Computed values

| formula | symmetry | system | method | remark | result | measured |
|---|---|---|---|---|---|---|
| Sc2InSe | R-3m | - | r2SCAN meta-GGA | - | density of states within about 0.2 eV of the Fermi level 0.525 states/eV per atom; mean Fermi velocity 4.078 10⁵ m/s | - |
| ZrRhAu | No. 107 | - | PBEsol+SOC | - | density of states within about 0.2 eV of the Fermi level 0.646 states/eV per atom | - |
| SnHg2ZnTe4 | No. 160 | - | r2SCAN meta-GGA | - | density of states within about 0.2 eV of the Fermi level 0.248 states/eV per atom | - |
| InAuAs2 | No. 12 | (001) biaxial strain, ε_∥ = +1.6%, ε_⊥ = 0 | WC | - | density of states within about 0.2 eV of the Fermi level 0.257 states/eV per atom; mean Fermi velocity 8.555 10⁵ m/s | - |
| HfRu2Cu | No. 123 | at a pressure of 4 GPa | DFT-LDA | - | density of states within about 0.2 eV of the Fermi level 1.083 states/eV per atom; mean Fermi velocity 3.480 10⁵ m/s | - |
| Cu2NiSn | No. 160 | at a pressure of 10 GPa | AM05 | - | density of states within about 0.2 eV of the Fermi level 0.393 states/eV per atom | - |
| CaNi2Sb2 | I4/mmm | - | WC | - | density of states within about 0.2 eV of the Fermi level 0.492 states/eV per atom | - |
| Y3Si2C2 | I4/mmm | on the lattice of U3Si2C2 | HISS | doubtful: it relaxed to a cell whose proportions differ from the given one's by over 8% | density of states within about 0.2 eV of the Fermi level 0.423 states/eV per atom | - |
| Y2CoPdC | No. 123 | biaxially strained by +2% in the (001) plane | r2SCAN meta-GGA | - | density of states within about 0.2 eV of the Fermi level 0.446 states/eV per atom; energy relative to the unstrained cell 11.30 meV/atom; mean in-plane stress, positive in tension 4.998 GPa | - |
| NaTi2O4 | No. 44 | - | PBEsol+SOC | - | density of states within about 0.2 eV of the Fermi level 0.178 states/eV per atom | - |
| FeCl2F6 | No. 148 | at a pressure of 4.5 GPa | GGA-PBEsol | - | density of states within about 0.2 eV of the Fermi level 0.524 states/eV per atom; spin polarisation near the Fermi level 92.31 %; largest spin moment on one atom 2.151 μB | - |
| ZrVMo2N4 | No. 156 | - | rSCAN | - | density of states within about 0.2 eV of the Fermi level 0.461 states/eV per atom | - |
| Ti3Co2Cu | P4/mmm | - | HSE06 hybrid DFT | - | density of states within about 0.2 eV of the Fermi level 0.738 states/eV per atom; elastic constant C11 105.3 GPa; elastic constant C12 309.3 GPa; elastic constant C13 135.8 GPa; elastic constant C33 237.6 GPa; elastic constant C44 52.60 GPa | - |
| TiMnSb | No. 129 | sheared by +1.12% between the [001] and [100] axes | DFT-LDA | - | density of states within about 0.2 eV of the Fermi level 0.537 states/eV per atom | - |
| AlB2-type tantalum diboride | - | - | rev-vdW-DF2 | - | density of states within about 0.2 eV of the Fermi level 0.345 states/eV per atom; mean Fermi velocity 8.601 10⁵ m/s; shear modulus (Hill average) 197.6 GPa; Young's modulus (Hill average) 487.5 GPa; elastic constant C11 592.5 GPa; elastic constant C12 150.6 GPa | shear modulus 228 GPa (powder), Young's modulus 551 GPa (powder) |
| GdSn3 | Pm-3m | - | DFT-LDA | not the ground state | density of states within about 0.2 eV of the Fermi level 0.795 states/eV per atom; mean Fermi velocity 4.831 10⁵ m/s; largest spin moment on one atom 6.748 μB | - |